First-principles data

trigonal ordered In$_{0.25}$Ga$_{0.75}$Se$_{0.5}$S$_{0.5}$ (#156), iron substitutional on gallium ($\mathrm{Fe_{Ga}}$) (next to 1 In and 3 Se), 1-in-12 replacement
functional: DFT-PBE
remark: doubtful: the moment doesn't fit the electron count, so bands are partly filled on this k-mesh
computed widest gap in the density of states around E$_F$: 0.308 eV
computed HOMO-LUMO energy gap ΔE$_{HL}$: 0.000 eV

PtPdSe4 (P21/c), (010) surface, 5.9 Å film
functional: DFT-PBEsol
ionization energy: 5.21 eV

platinum
functional: PET-OMat-S (machine-learned potential)
mean atomic volume: 15.6 A^3/atom
observed: volume = 15.09 Å³/atom (diffraction)

rhombohedral zinc silicon diphosphide (#160)
functional: PET-MAD-S 1.6 (machine-learned potential)
formation energy: -0.30 eV/atom
observed: ZnSiP2 (I-42d): formation enthalpy = -123.9 kJ/mol

tetragonal iron monotelluride, isolated sheet, 1L
functional: DFT (LDA)
maximum local spin moment: 1.830 μ_B

B20 CoSi (P213), neutral B interstitial, 32-atom cell, Si-rich
functional: r2SCAN+rVV10
formation energy E$_f$: 3.38 eV

gallium monoarsenide, germanium substitutional on arsenic ($\mathrm{Ge_{As}}$), 1-in-16 replacement
functional: PET-OMAD-S (machine-learned potential)
substitution energy E$_{sub}$: 0.96 eV

MgO (Fm-3m), (110) surface, 6.0 Å film
functional: DFT (LDA)
remark: doubtful: it includes the strain energy of another functional's geometry
surface energy σ: 2.47 J/m²
observed: MgO (Fm-3m): mean surface energy = 1 J/m² (298 K)